Computed values

When Cd<sub>3</sub>KLiO<sub>4</sub> (space group Cm) is calculated with hybrid DFT (HSE06), the computed widest gap near the Fermi level is 2.049 eV and the computed gap between filled and empty levels is 2.049 eV.
When As at the Se position (As<sub>Se</sub>) (site 2 of 3) in SSe<sub>5</sub>Zn<sub>6</sub> (space group Pmm2) (1/10 substitution) is calculated with DFT (LDA), the computed widest gap near the Fermi level is 0.746 eV and the computed gap between filled and empty levels is 0.000 eV.
We ran rev-vdW-DF2 on N at the S position (N<sub>S</sub>) (site 1 of 3) in Pb<sub>5</sub>S<sub>3</sub>Se<sub>3</sub>Sn (space group P3m1) (1/9 substitution) and found that its computed widest gap near the Fermi level is 0.260 eV and its computed gap between filled and empty levels is 0.000 eV.
When Pb at the Si position (Pb<sub>Si</sub>) (site 5 of 5) in GeSi<sub>5</sub>Sn<sub>4</sub> (space group C2) (1/15 substitution) is calculated with hybrid DFT (HSE06), the computed widest gap near the Fermi level is 0.492 eV and the computed gap between filled and empty levels is 0.492 eV.
When a neutral Li-site vacancy in RbLiBr$_2$ (space group Immm, No. 71) (40-atom cell) is calculated with hybrid DFT (HSE06), the computed widest gap near the Fermi level is 3.986 eV, the computed gap between filled and empty levels is 1.484 eV, the net spin moment of the cell is 1 μB and the largest spin moment on one atom is 0.373 μB.
We ran GFN1-xTB (tight binding) on GeSi2 (space group Amm2) and found that its computed widest gap near the Fermi level is 0.226 eV and its computed gap between filled and empty levels is 0.226 eV.
We ran hybrid DFT (HSE06) on Pb2SeTe (space group Pmmn) and found that its computed widest gap near the Fermi level is 0.440 eV and its computed gap between filled and empty levels is 0.440 eV. Experiment gives PbSe0.5Te0.5 (alloy, Fm-3m) a band gap of 0.3 eV (300 K, optical gap).
When BaCuIO<sub>6</sub> (space group P312) is calculated with DD-r2SCANH (remark: doubtful), the computed widest gap near the Fermi level is 3.080 eV.
When H<sub>3</sub>Li<sub>3</sub>N<sub>2</sub> (space group Pm) is calculated with hybrid DFT (HSE06), the computed widest gap near the Fermi level is 3.333 eV and the computed gap between filled and empty levels is 3.333 eV.
When Sn at the Al position (Sn<sub>Al</sub>) (site 1 of 3) in Al<sub>2</sub>GaSb<sub>3</sub> (space group P2) (1/8 substitution) is calculated with N12, the computed widest gap near the Fermi level is 0.439 eV and the computed gap between filled and empty levels is 0.000 eV.
When Al3P2As (space group Pm) is calculated with DFT-PBEsol, the computed widest gap near the Fermi level is 1.184 eV and the computed gap between filled and empty levels is 1.184 eV.
When rhombohedral BaBiO<sub>3</sub> is calculated with HISS, the computed widest gap near the Fermi level is 1.518 eV and the computed gap between filled and empty levels is 1.518 eV.
We ran DD-RSH-CAM on zincblende CdTe (space group F-43m) and found that its computed widest gap near the Fermi level is 1.888 eV and its computed gap between filled and empty levels is 1.888 eV. In experiments on it, the band gap is 1.44 eV (298 K).
When In at the Bi position (In<sub>Bi</sub>) in Bi<sub>2</sub>O<sub>10</sub>Se<sub>3</sub> (space group C2/c) (1/4 substitution) is calculated with hybrid DFT (HSE06), the computed widest gap near the Fermi level is 4.593 eV and the computed gap between filled and empty levels is 4.593 eV.
When a neutral Ti-on-Hf antisite defect (Ti<sub>Hf</sub>) in GeHf<sub>2</sub>O<sub>8</sub>Ti (space group P2/m) (24-site supercell) is calculated with DD-RSH-CAM, the computed widest gap near the Fermi level is 4.935 eV and the computed gap between filled and empty levels is 4.935 eV.
When a neutral Ti-on-Hf antisite defect (Ti<sub>Hf</sub>) in a sheet of HfS<sub>6</sub>SnTi (36-site supercell) is calculated with hybrid DFT (HSE06), the computed widest gap near the Fermi level is 1.364 eV and the computed gap between filled and empty levels is 1.364 eV.